PBEsol+SOC predicts that LaPdAs (I4_1md) has a calculated E_g of 0.00 eV. HSE06 hybrid DFT predicts that wolframite-type magnesium wolframate (P2/c) (under uniaxial strain of -1.5% in the [010] direction) has a calculated E_g of 4.90 eV. When unstrained MgWO4 (wolframite, monoclinic, P2/c) is measured, the band gap is 4.06 eV. AM05 gives double perovskite strontium aluminum niobate (under uniaxial strain of +3.6% in the [111] direction) a calculated E_g of 2.86 eV. DFT (PBEsol) predicts that TiNb2 (P6_3/mmc) has a calculated E_g of 0.00 eV. HSE06 hybrid DFT gives NiSbSe4 (C2/m) (pressurized to 1 GPa) a calculated E_g of 0.00 eV. HSE06+D3(BJ) predicts that C6H15N3O7 (P2_1) (pressurized to 1 GPa) has a calculated E_g of 5.48 eV. PBEsol+U predicts that MgCdZnSe3 (P6_3mc) (pressurized to 3 GPa) has a calculated E_g of 1.20 eV. HSE12 gives FeCo2PtN (P4/mmm) (+2% biaxial strain in the (001) plane) a calculated E_g of 0.00 eV. vdW-DF2 gives Sc3NiZn2 (P-3m1) (pressurized to 12 GPa) a calculated E_g of 0.00 eV. HSE06 hybrid DFT predicts that CsScTe2 (Ama2) has a calculated E_g of 2.39 eV. mTASK predicts that Ba2ScBiPb2O9 (Cmmm) has a calculated E_g of 1.62 eV. DSH gives GeClBr (C2/m) a calculated E_g of 4.02 eV. HSE06 hybrid DFT gives ordered Cd0.75Zn0.25S (R-3m) a calculated E_g of 1.09 eV. r2SCAN meta-GGA predicts that 3R-YCuO2 (under biaxial strain of +3% in the (0001) plane, other dimensions fixed) has a calculated E_g of 2.90 eV. In experiments on unstrained YCuO2 (phase not stated), the optical gap is 3.5 eV. MS1 predicts that LiCa4TaNb2O12 (I4/mmm) has a calculated E_g of 2.87 eV. DFT (PBEsol) predicts that Y3Ni2MnAl3 (P-62m) (-0.75% biaxial strain in the (0001) plane) has a calculated E_g of 0.00 eV.